First-principles data

Q: What does DFT-r2SCAN give for GaCrO3 (C2/m)?
A: The maximum local magnetic moment is 2.41 Bohr magnetons, the saturation magnetisation μ_0M_s is 0.00 T and the energy of the lowest non-ferromagnetic order relative to the ferromagnetic state is -4 meV per magnetic atom.

Q: What does r2SCAN+U give for CrTi2O5 (P-1)?
A: The maximum local magnetic moment is 2.44 Bohr magnetons, the saturation magnetisation μ_0M_s is 0.00 T and the energy of the lowest non-ferromagnetic order relative to the ferromagnetic state is -12 meV per magnetic atom.

Q: What does r2SCAN+U give for CuAs2O4 (P42/mbc) (remark: the magnetic order is undecided)?
A: The maximum local magnetic moment is 0.72 Bohr magnetons, the saturation magnetisation μ_0M_s is 0.11 T and the energy of the lowest non-ferromagnetic order relative to the ferromagnetic state is 0.0 meV per magnetic atom.
In experiments on it, the net moment is 0.15 μB/atom (at 1.85 K, by SQUID magnetometry, on randomly oriented crystals).

Q: What does r2SCAN0 give for Ba₁₆GaZr₃O₂₄ (P1) (remark: the magnetic order is undecided)?
A: The maximum local magnetic moment is 0.87 Bohr magnetons and the saturation magnetisation μ_0M_s is 0.01 T.

Q: What does DFT-r2SCAN give for spinel LiNi₂O₄ (remark: the magnetic order is undecided)?
A: The maximum local magnetic moment is 0.49 Bohr magnetons, the saturation magnetisation μ_0M_s is 0.00 T and the abs((N_↑ − N_↓)/(N_↑ + N_↓)) at EF is 0.00 %.

Task: estimate the r2SCAN+U result for Na₂Ni₂Mo₃O₁₂ (P2₁2₁2₁) (remark: the magnetic order is undecided).
Answer: maximum local magnetic moment 1.70 Bohr magnetons, saturation magnetisation μ_0M_s 0.00 T and energy of the lowest non-ferromagnetic order relative to the ferromagnetic state -2 meV per magnetic atom

Q: What does DFT-r2SCAN give for Co₆AlGe (P4/mmm)?
A: The maximum local magnetic moment is 1.98 Bohr magnetons, the saturation magnetisation μ_0M_s is 1.18 T, the abs((N_↑ − N_↓)/(N_↑ + N_↓)) at EF is 15 % and the energy of the lowest non-ferromagnetic order relative to the ferromagnetic state is 150 meV per magnetic atom.

Q: What does r2SCAN+U give for Sr₃FeGaO₆ (Cmcm)?
A: The maximum local magnetic moment is 3.76 Bohr magnetons, the saturation magnetisation μ_0M_s is 0.00 T and the energy of the lowest non-ferromagnetic order relative to the ferromagnetic state is -43 meV per magnetic atom.